Calculated properties

When Y2Co5B4 (Fmmm, orthorhombic) is calculated with r2SCAN meta-GGA, the rigidity modulus is 108 GPa and the modulus of elasticity is 273 GPa. As measured, TlI (Cmcm) has a bulk modulus of 17.1 GPa. We ran r2SCAN+rVV10 on CsCl-type thallium(I) iodide (Pm-3m, cubic) and found that its B0 is 23 GPa. We ran r2SCAN+U on the (02-21) surface plane of CdNiFe4O8 (R3m, rhombohedral) (remark: may be polar) and found that its surface energy γ is 1.36 J/m^2. When MgZnTeSe (R3m, rhombohedral) is calculated with HSE06 hybrid DFT, the theoretical Eg is 2.54 eV. We ran r2SCAN+rVV10 on ZrRh2Cu (P4/mmm, tetragonal) and found that its net magnetization is 0.00 μB per atom. When Hf4Zr3N8 (C2/m, monoclinic) is calculated with DFT-LDA, the crystal density is 10.23 g/cm³, the energy relative to competing phases is 18 meV atom⁻¹ and the density of states at the Fermi energy is 0.20 per eV per atom. We ran r2SCAN+rVV10 on KH2PO4 (P-1) and found that its rigidity modulus is 16 GPa and its modulus of elasticity is 42 GPa. We ran a constant relaxation time in r2SCAN with spin-orbit coupling on Ag2CdSnTeSe3 (Cm, monoclinic) (temperature: 300, doping: 20) and found that its thermopower at 300 K for hole doping of 10²⁰ cm⁻³ within the constant scattering time approximation is 111 μV K⁻¹. Experimentally, Lu2Te5O13 (P-1) has a volume of 14.93 Å³/atom (diffraction). We ran r2SCAN+D4 on Lu2Te5O13 (P-1, triclinic) and found that its volume is 14.8 Å3/atom. When LiTi2O4 spinel is calculated with r2SCAN meta-GGA, the rigidity modulus is 74 GPa and the modulus of elasticity is 189 GPa. We ran HSEsol on Be8Si8Sb15N (C2) and found that its ΔHf is 0.03 eV atom⁻¹. When the (11-1) surface of Ag8Hg4CoGe3O16 (C2) is calculated with r2SCAN meta-GGA (remark: may be polar), the surface energy γ is 0.53 J/m^2.